Computed values

crystal & space group & system & functional & remark & result & experimental value \\
\hline
monoclinic CaGe₂O₅ & - & under biaxial strain of -1.2% in the (100) plane & rigid-ion Morse (force field) & - & strain energy 3.538 meV per atom; average in-plane stress (tensile positive) -4.092 GPa & - \\
Hf₄MnFe₃ & P4/mmm, no. 123 & pressurized to 2 GPa & PET-OMat-S (machine-learned potential) & - & V/N 15.3 Å³/atom & - \\
ReSnTeS2Se & Cm & - & r2SCAN+rVV10 & - & electronic DOS in a window of about ±0.4 eV centered on the Fermi energy 0.370 states/eV per atom & - \\
NiBi2O6 & P42/mnm & spins alternating (001) planes & r²SCAN & - & V/N 12.6 Å³/atom & - \\
chalcopyrite ZnSnAs₂ & - & - & GGA-PBEsol & - & V/N 25.0 Å³/atom & volume = 25.04 Å³/atom (diffraction) \\
Nb₂SnReSe₈ & Cm, no. 8 & +0.75% strain applied along the [010] axis & r2SCAN+rVV10 & doubtful: the average over energy may be far from the value at the Fermi level itself, and can even change the other way & electronic DOS in a window of about ±0.4 eV centered on the Fermi energy 0.338 states/eV per atom & - \\
CaPdGa & P2₁/c, no. 14 & under biaxial strain of +1% in the (100) plane & PET-OMat-S (machine-learned potential) & - & strain energy 0.907 meV per atom; average in-plane stress (tensile positive) 0.646 GPa & - \\
SnGe4Se5 & C2/m & -0.5% uniaxial strain along [100] & HSE & - & calculated band gap 0.00 eV & - \\
Ni₅Si & P6̄2m, no. 189 & +0.75% strain applied along the [112̄0] axis & GGA-PBEsol & - & electronic DOS in a window of about ±0.2 eV centered on the Fermi energy 1.244 states/eV per atom; strain energy 0.413 meV per atom; uniaxial stress (tension positive) 1.695 GPa & - \\
Y8Fe2InGa5 & I4/mmm & - & r2SCAN+rVV10 & - & V/N 22.5 Å³/atom & - \\
InGaS3 & Cmc21 & - & r2SCAN+D3(BJ) & - & harmonic average of the effective mass of holes over crystal directions 0.804 m0 & - \\
ordered Cd₀.₅Hg₀.₅S₀.₂₅Te₀.₇₅ & P3m1, no. 156 & - & MACE-MPA-0+D3(BJ) (machine-learned potential) & - & V/N 32.9 Å³/atom & - \\
infinite-layer LaNiO₂ & - & [001] axis strained by +2.4%, remaining dimensions unchanged & DFT-LDA & - & electronic DOS in a window of about ±0.2 eV centered on the Fermi energy 0.327 states/eV per atom; mean magnitude of the group velocity on the Fermi surface 4.694 10⁵ m/s; spin polarisation near the Fermi level -9.98 %; maximum local spin moment 0.120 Bohr magnetons & - \\
Ni7Cu2 & P-31m & at 8 GPa & HSE & - & calculated band gap 0.00 eV & - \\
TaNi & Pm3̄m, no. 221 & - & HSE & - & calculated band gap 0.00 eV & - \\
Sr2RuSnO6 & P4/mmm & - & SevenNet-l3i5 (machine-learned potential) & - & formation energy per atom -1.93 eV/atom & - \\